DFT results

| Compound | Space group | Case | Method | Atomic volume [Å³/atom] | measured |
|---|---|---|---|---|---|
| Ti4Zn | I4/mmm | - | MACE-MPA-0 (machine-learned potential) | 17 | - |
| ScAlN2 | R3m | +3% biaxial strain in the (0001) plane | BEEF-vdW | 13 | - |
| TaCu6Al | P4/mmm | - | PBEsol | 13 | - |
| RuCu2Al | #216 | - | TM | 12 | - |
| Re2CoAl3 | P4/mmm | - | PBEsol | 13 | - |
| Mg3Zr2 | #166 | (0001) in-plane biaxial strain of +2% | OFR2 | 23 | - |
| Ti2MoCu | Fm-3m | - | LAK | 16 | - |
| BeTe | #166 | - | MACE-MPA-0+D3(BJ) (machine-learned potential) | 23 | - |
| HgMg3STe3 | #38 | - | PBEsol | 31 | - |
| CdZnS2 | #8 | - | optB88-vdW | 23 | - |
| Ag3AlGa2Se6 | C2 | - | SevenNet-0 (machine-learned potential) | 26 | - |
| NbTiS3Te | #156 | - | HSE06+D3(BJ) | 20 | - |
| Ti3Pt | Pm-3n | at 4.5 GPa | r2SCAN+SOC | 15 | Ti3Pt (Pm-3n) at ambient pressure: volume 15.91 Å³/atom (diffraction) |
| L12 TiPt3 | - | uniaxial strain ∥ [111]: -1% | optB86b-vdW | 15 | unstrained TiPt3 (Pm-3m): volume 14.80 Å³/atom (diffraction) |
| MgCu2SiTe3Se | #8 | - | LDA | 25 | - |
| MgHgS2 | R-3m | at 6 GPa | PET-MAD-S 1.6+D3(BJ) (machine-learned potential) | 21 | - |
| Ti3SnO8 | Immm | - | rigid-ion Morse (force field) | 11 | - |
| chalcopyrite AgAlS2 | - | - | PBEsol | 21 | volume 20.80 Å³/atom (diffraction) |
| Mg3Te2S | Cc | at 1 GPa | vdW-DF3-opt2 | 29 | - |
| W2IrNi | #25 | - | PBEsol | 14 | - |
| Zr4ZnSiC2 | #187 | - | SevenNet-0 (machine-learned potential) | 17 | - |
| Cs2Y2S3Te | #156 | (0001) in-plane biaxial strain of -3% | MACE-MPA-0 (machine-learned potential) | 30 | - |
| SnCu | #63 | - | vdW-DF-cx | 18 | SnCu (P63/mmc): volume 19.33 Å³/atom (diffraction) |
| Cs2RbMg3H9 | #166 | - | HSE06 | 16 | - |